Calculated properties

At the HSE06@PBE level, beta-SbO2 (C2/c) (-3% uniaxial strain along [100]) (remark: doubtful: the step to a band edge, which was taken from another method's bands, may not hold here) shows a theoretical minimum direct energy gap of 3.658 eV. In experiments on unstrained SbO2 (Pna21), the band gap is 3.26 eV (powder, UV-vis absorption at room temperature).

According to PBE0, cubic PbTiO3 (Pm-3m) has a theoretical minimum direct energy gap of 3.423 eV.

At the PBE0@PBE level, MoWS4 (P-6m2) (-1% biaxial strain in the (0001) plane) shows a theoretical minimum direct energy gap of 3.063 eV. Experimentally, unstrained MoWS4 (alloy, P63/mmc) has a smallest direct gap of 1.85 eV (photoluminescence).

According to HSE06, BC8 carbon has a theoretical minimum direct energy gap of 3.549 eV. In experiments on C (diamond, Fd-3m), the smallest direct gap is 7.4 eV (298 K).

At the HSE03 level, ordered PbHf0.5Ti0.5O3 (#160) shows a theoretical minimum direct energy gap of 4.003 eV.

At the HSE06 level, a two-dimensional structure of tungsten disulphide (+1% biaxial strain in its plane) shows a theoretical minimum direct energy gap of 2.145 eV.

According to HSE06@PBE, Al2As6Ga3In (#157) (+1.6% biaxial strain in the (0001) plane, other dimensions held) has a theoretical minimum direct energy gap of 0.936 eV.

According to rev-vdW-DF2, Bi2GeS7Sb2 (#156) has a theoretical minimum direct energy gap of 0.472 eV.